| Compound | Symmetry | System | Method | Remark | Result | experiment |
|---|---|---|---|---|---|---|
| NbW2Mo3 | Amm2 | - | MACE-MPA-0 (machine-learned potential) | - | B_0 322 GPa | - |
| Pb3SSeTe (11-20) surface | P3m1 | film 8.6 angstroms in thickness | HSE06@PBE | - | CBM depth below vacuum 3.45 eV | - |
| ordered Hg0.5Zn0.5Te | P-4m2 | - | r2SCAN | - | mean atomic volume 31.9 Å^3/atom | - |
| ordered GaTe0.5Se0.5 | P63mc | two-dimensional crystal, 3 monolayers | r2SCAN+D3(BJ) | doubtful | CBM depth below vacuum 3.64 eV | - |
| Ta2V (110) surface | I4/mmm | film 4.5 angstroms in thickness | PBEsol | - | average nearest-neighbor distance 2.514 Å; height difference between the highest and lowest nuclei in the film 2.123 Å; smallest interatomic separation 2.514 Å | - |
| PtInAl | I-4m2 | substitutional Ag on the Pt site (AgPt), +3.6% equibiaxial strain parallel to (001), Ag doping level 12.5% | PBEsol | - | electronic density of states near the Fermi level (within about 0.4 eV) 0.389 states/eV per atom | - |
| AgCuIn4 (100) surface | I422 | film 6.8 angstroms in thickness | PBEsol | - | specific surface energy 0.66 J/m² | - |
| NbBiCl | P3m1 | two-dimensional crystal, 1L | rev-vdW-DF2 | doubtful | electron work function 4.15 eV | - |
| ordered Ta0.25Nb0.75 (110) surface | Fm-3m | film 11.6 angstroms in thickness | WC | doubtful: it includes the strain energy of another functional's geometry | specific surface energy 2.37 J/m² | - |
| Ti2CN (010) surface | Cmmm | film 10.6 angstroms in thickness | r2SCAN | - | average nearest-neighbor distance 2.072 Å; height difference between the highest and lowest nuclei in the film 8.650 Å; smallest interatomic separation 1.992 Å | - |
| cubic barium chloride (110) surface | - | film 7.7 angstroms in thickness | PET-OMAD-S (machine-learned potential) | - | specific surface energy 0.28 J/m² | - |
| ordered W0.5Mo0.5N | P3m1 | - | PET-MAD-S 1.6 (machine-learned potential) | - | isotropic shear modulus μ (Hill approximation) 160.3 GPa; Hill-averaged Young's modulus 407.1 GPa; elastic stiffness constant C11 483.5 GPa; elastic stiffness constant C12 203.1 GPa; elastic stiffness constant C13 175.1 GPa; elastic stiffness constant C33 581.6 GPa | - |
| 3R-molybdenum disulphide | R3m | two-dimensional crystal, 3 monolayers | revPBE | doubtful | ionization potential (IP) 5.25 eV | MoS2 (2H monolayer, P63/mmc): ionisation energy 6.02 eV (monolayer, UPS) |
| TaWN2 (100) surface | Imm2 | film 7.3 angstroms in thickness | PBE | - | electron work function 4.53 eV | - |
| GaAl2AsSb2 | Imm2 | - | PET-MAD-S 1.6 (machine-learned potential) | - | B_0 55 GPa | - |
| Al6SbP2As3 (10-10) surface | P31m | film 12.0 angstroms in thickness | HSE06@PBE | - | CBM depth below vacuum 3.56 eV | - |
| B2 CoFe | - | - | r2SCAN | - | magnetic moment 2.42 μB/atom | saturation moment per atom 2.4 μB (nearly complete atomic order) |
| ordered Ga0.75Al0.25N | Cm | - | PBE | - | lattice parameter a 11.77 Å; unit-cell edge length b 3.196 Å; c lattice constant 5.532 Å; crystallographic density D_x 5.284 g cm⁻³; average nearest-neighbor distance 1.936 Å; angle between the a and c axes of the conventional cell 118.0 ° | - |
| W2CSi | P-6m2 | - | r2SCAN | - | B_0 298 GPa | - |
| PbSnSSe | Pmm2 | - | r2SCAN | - | lattice parameter a 4.205 Å; unit-cell edge length b 6.000 Å; c lattice constant 4.408 Å | - |
| ordered AlAs0.75Sb0.25 | P3m1 | neutral missing As atom (VAs) (site 3 of 3), vs. pure elements, 32 atoms/cell | rSCAN | doubtful: it includes the strain energy of another functional's geometry | formation energy E_f 4.18 eV | - |
| Zr3Ti2Si3 | P63/mcm | - | r2SCAN | - | electronic density of states near the Fermi level (within about 0.4 eV) 0.540 states/eV per atom | - |
| NaCl-type sodium iodide (110) surface | - | film 6.8 angstroms in thickness | PBEsol | - | specific surface energy 0.24 J/m² | - |
| Hf3ZrS5Se3 | Pm | - | PET-MAD-S 1.6+D3(BJ) (machine-learned potential) | without LO-TO splitting | highest optical phonon frequency at Γ 318 cm⁻¹ | - |
| ordered AlP0.5As0.5 (11-20) surface | P3m1 | film 4.0 angstroms in thickness | HSE06@PBE | - | CBM depth below vacuum 3.42 eV | - |
| LiCuAg6O4 | I222 | - | MACE-MPA-0 (machine-learned potential) | - | isotropic shear modulus μ (Hill approximation) 19.33 GPa; Hill-averaged Young's modulus 53.48 GPa; highest Γ-point phonon frequency of the simulation cell 460.6 cm⁻¹; Hill-averaged Poisson ratio 0.384; aggregate compressional wave velocity V_P 3.734 km/s; S-wave velocity of the polycrystalline material 1.623 km/s | - |
| KTiPBr2 | P-6m2 | substitutional Se on the P site (SeP), sublattice concentration 1/7 | r2SCAN | - | lattice parameter a 4.212 Å; c lattice constant 9.327 Å; average nearest-neighbor distance at the 3-coordinate dopant site 2.544 Å; change in cell volume per atom 0.639 % | - |
| ZnSiCS | R3m | two-dimensional crystal, 3 monolayers | PBE+D3(BJ) | - | cleavage energy E_cl 0.51 J/m² | - |
| Ta2Co (101) surface | I4/mcm | film 9.5 angstroms in thickness | LDA | - | electronic density of states near the Fermi level (within about 0.2 eV) 1.053 states/eV per atom | - |
| YSc3In2N6 | Pmmm | - | PBEsol | - | m_h* (harmonic average over directions) 0.494 m₀; isotropic shear modulus μ (Hill approximation) 119.9 GPa; Hill-averaged Young's modulus 297.6 GPa; highest Γ-point phonon frequency of the simulation cell 617.1 cm⁻¹; ΔE_mix vs. Pmmm Sc2InN3 and Pmmm Y2InN3 29.74 meV atom⁻¹; Hill-averaged Poisson ratio 0.241 | - |
| La3CuGeSe7 | P63 | substitutional P on the Se site (PSe) (site 1 of 3), sublattice concentration 1/14 | PBEsol | - | substitutional energy 1.98 eV | - |
| CuPt-ordered Ga2PAs | R3m | (11-20) surface, 8.0 Å film | PBE | - | CBM depth below vacuum 3.97 eV | - |